With r2SCAN meta-GGA, we obtain for FePd₂ZnP in P4/nmm a formation energy of -0.42 eV per atom.

Calculations on Co₃Ga in Fm3̄m with r2SCAN meta-GGA yield a density of 8.96 g/cm³, an energy above competing phases of 11 meV/atom, a cohesive energy of 4.34 eV/atom and a states at Fermi level of 0.76 per eV per atom.

With r2SCAN meta-GGA, we obtain for Ca₂LaSe in P4/nmm a bulk modulus of 31 GPa.

With r2SCAN+rVV10, we obtain for KVH₃ in Pm3̄m a formation energy of -0.28 eV per atom.

With LAK, we obtain for ZnSi₃P₂ in C2 a formation energy of -0.27 eV per atom.

Calculations on Y₂Rh₅AlB₂ in P4/mbm with r2SCAN meta-GGA yield a magnetic moment of 0.00 μB per atom.

Calculations on Ni₂Pd₇Te in P3̄ with DFT (PBEsol) yield a shear modulus of 44 GPa and a Young's modulus of 123 GPa.

Calculations on Be(SCN)₂ in P4̄m2 with r2SCAN+rVV10 yield a volume of 15.0 Å³ per atom.

With r2SCAN+U, we obtain for NaSr2Ni2O6 in C2/c a bulk modulus of 114 GPa.

With r2SCAN meta-GGA, we obtain for Sr₂Sc₂O₅ in C2/m an electronic permittivity by r2SCAN of 3.73.

Calculations on Ta₂VN₄ in I4̄m2 with r2SCAN meta-GGA (remark: the magnetic order is undecided) yield a magnetic moment of 0.19 μB per atom.

With r2SCAN meta-GGA, we obtain for BaS₂ in I4/mmm a volume of 28.9 Å³ per atom. As measured, BaS2 (C2/c) has a volume of 29.04 Å³/atom (diffraction).